Calculated properties

tetragonal AgAuZnSiS₄ [#82], -1% biaxial strain in the (001) plane | DFT-HSE06 | unit-cell parameter a 5.246 Å | unit-cell parameter c 11.98 Å | ρ 5.302 g/cm^3 | ⟨d_NN⟩ 2.265 Å | shortest bond length from S to its first coordination sphere 2.137 Å | longest center-to-vertex distance in the S coordination polyhedron 2.552 Å
LiAg2Cl3 [Fmmm] | DFT-r2SCAN | unit-cell parameter a 5.459 Å | lattice parameter b 5.463 Å | unit-cell parameter c 16.28 Å | ρ 4.501 g/cm^3 | ⟨d_NN⟩ 2.668 Å
eta-uranium(VI) oxide | DFT-HSE06 | unit-cell parameter a 5.262 Å | lattice parameter b 5.507 Å | unit-cell parameter c 7.590 Å | ρ 8.637 g/cm^3 | ⟨d_NN⟩ 1.892 Å | d_min(U–any atom) 1.786 Å; vs experimental value: a = 5.224 Å (X-ray diffraction, on the paper's own axes), density = 8.85 g/cm³ (η, X-ray)
orthorhombic HCl (hydrogen chloride) [#62], at 3 GPa | HSE06+D3 | unit-cell parameter a 4.940 Å | lattice parameter b 5.462 Å | unit-cell parameter c 4.612 Å | ρ 1.946 g/cm^3 | ⟨d_NN⟩ 1.300 Å | shortest bond length from Cl to its first coordination sphere 1.300 Å; vs experimental value: HCl (β, Fm-3m) at ambient pressure: density = 1.47 g/cm³ (107 K)
NbSn2 [P6422] | DFT-PBEsol | unit-cell parameter a 5.324 Å | unit-cell parameter c 7.393 Å | ρ 9.068 g/cm^3 | ⟨d_NN⟩ 2.902 Å; vs experimental value: NbSn2 (Fddd): density = 8.08 g/cm³
Mg2Al2Se5 [P-3m1] | HSE06+D3 | unit-cell parameter a 3.860 Å | unit-cell parameter c 16.13 Å | ρ 3.969 g/cm^3 | ⟨d_NN⟩ 2.451 Å | shortest bond length from Se to its first coordination sphere 2.282 Å | longest center-to-vertex distance in the Se coordination polyhedron 2.732 Å; vs experimental value: a = 3.88 Å
orthorhombic Ti₂NbSb [#40], -2.25% biaxial strain in the (001) plane | DFT-r2SCAN | unit-cell parameter a 5.119 Å | lattice parameter b 7.155 Å | unit-cell parameter c 7.669 Å | ρ 7.340 g/cm^3 | ⟨d_NN⟩ 2.658 Å | shortest bond length from Ti to its first coordination sphere 2.559 Å
rhombohedral SrAsH [#160], +1.5% biaxial strain in the (0001) plane | DFT-HSE06 | unit-cell parameter a 4.841 Å | unit-cell parameter c 10.10 Å | ρ 3.975 g/cm^3 | ⟨d_NN⟩ 1.962 Å | shortest bond length from As to its first coordination sphere 1.544 Å | longest center-to-vertex distance in the As coordination polyhedron 1.544 Å
monoclinic ordered Mg₀.₅Zn₀.₅SnP₂O₈ [#12], -1.5% biaxial strain in the (001) plane | DFT-r2SCAN | unit-cell parameter a 14.88 Å | lattice parameter b 5.196 Å | unit-cell parameter c 7.960 Å | ρ 4.375 g/cm^3 | ⟨d_NN⟩ 1.599 Å | shortest bond length from O to its first coordination sphere 1.478 Å
trigonal BaMgAg₂V₂O₈ [#147], +0.8% uniaxial strain along [0001] | DFT-HSE06 | unit-cell parameter a 5.509 Å | unit-cell parameter c 7.321 Å | ρ 5.240 g/cm^3 | ⟨d_NN⟩ 1.905 Å | shortest bond length from Ag to its first coordination sphere 2.347 Å | longest center-to-vertex distance in the Ag coordination polyhedron 2.453 Å
monoclinic Y₄SiO₈ [#12], at 3 GPa | DFT-r2SCAN | unit-cell parameter a 13.61 Å | lattice parameter b 3.308 Å | unit-cell parameter c 9.772 Å | ρ 4.879 g/cm^3 | ⟨d_NN⟩ 2.017 Å | shortest bond length from Y to its first coordination sphere 2.115 Å
trigonal Sr₆Pt₂Au [#162] | DFT-r2SCAN | unit-cell parameter a 7.530 Å | unit-cell parameter c 7.150 Å | ρ 5.263 g/cm^3 | ⟨d_NN⟩ 3.030 Å | shortest bond length from Sr to its first coordination sphere 3.012 Å | longest center-to-vertex distance in the Sr coordination polyhedron 3.172 Å
α-UCdO₄, +4.5% biaxial strain in the (0001) plane | DFT-r2SCAN | unit-cell parameter a 4.025 Å | unit-cell parameter c 16.67 Å | ρ 8.827 g/cm^3 | shortest bond length from U to its first coordination sphere 1.927 Å | longest center-to-vertex distance in the U coordination polyhedron 2.373 Å | lattice strain perpendicular to the (0001) planes -5.470 %; vs experimental value: unstrained UCdO4 (α, R-3m): a = 3.864, c = 17.46 Å (powder diffraction)
rhombohedral Sr₂CuO₂I [#166], -2.4% biaxial strain in the (0001) plane | DFT-HSE06 | unit-cell parameter a 3.988 Å | unit-cell parameter c 30.47 Å | ρ 4.720 g/cm^3 | ⟨d_NN⟩ 2.283 Å | shortest bond length from Sr to its first coordination sphere 2.404 Å | longest center-to-vertex distance in the Sr coordination polyhedron 2.404 Å
trigonal TaWS₂Te₂ [#156] | r²SCAN+D3(BJ) | unit-cell parameter a 3.382 Å | unit-cell parameter c 26.65 Å | ρ 8.608 g/cm^3 | ⟨d_NN⟩ 2.579 Å
cubic KYbBr₃ [#221], +0.75% biaxial strain in the (111) plane | DFT-HSE06 | unit-cell parameter a 5.654 Å | ρ 4.152 g/cm^3 | ⟨d_NN⟩ 3.057 Å | shortest bond length from Yb to its first coordination sphere 2.827 Å | longest center-to-vertex distance in the Yb coordination polyhedron 2.827 Å | lattice strain perpendicular to the (111) planes -0.824 %
rhombohedral ordered Hg₀.₂Zn₀.₈S₀.₄Te₀.₆ [#160], +1% biaxial strain in the (0001) plane | DFT-r2SCAN | unit-cell parameter a 4.221 Å | unit-cell parameter c 51.39 Å | ρ 5.712 g/cm^3 | ⟨d_NN⟩ 2.495 Å | shortest bond length from Hg to its first coordination sphere 2.765 Å | longest center-to-vertex distance in the Hg coordination polyhedron 2.772 Å
rhombohedral K₂BaSnI₆ [#146], at 1 GPa | DFT-HSE06 | unit-cell parameter a 8.611 Å | unit-cell parameter c 21.73 Å | ρ 3.912 g/cm^3 | ⟨d_NN⟩ 3.233 Å | shortest bond length from I to its first coordination sphere 3.154 Å | longest center-to-vertex distance in the I coordination polyhedron 3.563 Å
monoclinic PdAgBr₆ [#12], +0.5% biaxial strain in the (001) plane | r²SCAN+D3(BJ) | unit-cell parameter a 6.603 Å | lattice parameter b 10.80 Å | unit-cell parameter c 6.684 Å | ρ 5.018 g/cm^3 | ⟨d_NN⟩ 2.512 Å | shortest bond length from Pd to its first coordination sphere 2.492 Å
monoclinic C₃H₆N₈O [#14] | r²SCAN+D3(BJ) | unit-cell parameter a 8.402 Å | lattice parameter b 7.133 Å | unit-cell parameter c 12.33 Å | ρ 1.681 g/cm^3 | ⟨d_NN⟩ 1.192 Å | lattice angle β of the conventional cell 114.5 deg; vs experimental value: a = 8.538 Å (single crystal, 115.75 K, single-crystal X-ray diffraction, on the paper's own axes)
monoclinic Ag₂CuAu₉ [#12], +0.75% biaxial strain in the (100) plane | DFT-r2SCAN | unit-cell parameter a 13.92 Å | lattice parameter b 5.858 Å | unit-cell parameter c 5.046 Å | ρ 16.57 g/cm^3 | ⟨d_NN⟩ 2.830 Å | shortest bond length from Ag to its first coordination sphere 2.875 Å
rhombohedral Zr₃VSe₈ [#166] | rVV10 | unit-cell parameter a 7.466 Å | unit-cell parameter c 18.99 Å | ρ 5.199 g/cm^3 | ⟨d_NN⟩ 2.643 Å
trigonal CdSnS [#156], +2.4% biaxial strain in the (0001) plane | DFT-r2SCAN | unit-cell parameter a 3.987 Å | unit-cell parameter c 5.335 Å | ρ 5.949 g/cm^3 | ⟨d_NN⟩ 2.815 Å | shortest bond length from Sn to its first coordination sphere 2.845 Å | longest center-to-vertex distance in the Sn coordination polyhedron 3.095 Å
monoclinic Cd₃MgZn₂Se₅Te [#8] | DFT-HSE06 | unit-cell parameter a 14.16 Å | lattice parameter b 4.269 Å | unit-cell parameter c 12.07 Å | ρ 5.106 g/cm^3 | ⟨d_NN⟩ 2.550 Å | lattice angle β of the conventional cell 115.3 deg